Q: What does HSE give for a substitutionally disordered alloy of CuAlxB1−xSe2 (x = 0.25) [I-42d, no. 122]?
A: The computed band gap is 2.52 eV.

Task: estimate the HSE result for a substitutionally disordered alloy of (AgxCu1−x)2ZnSiS4 (x = 0.375) [Pc, no. 7].
Answer: computed band gap 2.95 eV

Q: What does HSE give for a substitutionally disordered alloy of Lu2Ru1.75Sn0.25O7 [Fd-3m, no. 227]?
A: The computed band gap is 1.71 eV.

Task: estimate the r²SCAN result for Y2MgGe2 [P4/mbm, no. 127].
Answer: computed band gap 0.00 eV

Q: What does HSE give for a random alloy of Cu2Cd0.5Mg0.5SiSe4 [Pmn21]?
A: The computed band gap is 1.81 eV.

Q: What does HSE give for a substitutionally disordered alloy of (LaxGd1−x)2O3 (x = 0.375) [P-3m1, no. 164]?
A: The computed band gap is 5.42 eV.

Q: What does HSE give for a random alloy of CdSe0.114S0.886 [F-43m]?
A: The computed band gap is 2.05 eV.

Task: estimate the r²SCAN result for ZnNi2O4 [I41/a].
Answer: computed band gap 0.07 eV

Task: estimate the r²SCAN result for MgNiGe [Pnma, no. 62].
Answer: computed band gap 0.00 eV

Q: What does HSE give for a random alloy of In0.933B0.067As [F-43m]?
A: The computed band gap is 0.48 eV.

Q: What does HSE give for a substitutionally disordered alloy of PdSSe [Pbca, no. 61]?
A: The computed band gap is 0.81 eV.
Experiment gives undoped PdSSe (alloy, Pbca) a band gap of 0.65 eV.

Task: estimate the HSE result for a random alloy of CdS0.5Se0.5 [P63mc].
Answer: computed band gap 1.85 eV

Task: estimate the r²SCAN result for Mn3Nb(PO4)6 [R3, no. 146].
Answer: computed band gap 0.00 eV

Q: What does HSE give for a substitutionally disordered alloy of (GaxGd1−x)2O3 (x = 0.9165) [C2/m, no. 12]?
A: The computed band gap is 4.00 eV.

Q: What does HSE give for a substitutionally disordered alloy of Ba5Nb3.5Ta0.5O15 [P-3m1, no. 164]?
A: The computed band gap is 4.17 eV.

Task: estimate the HSE result for a substitutionally disordered alloy of ZnSnxGe1−xAs2 (x = 0.625) [I-42d, no. 122].
Answer: computed band gap 0.85 eV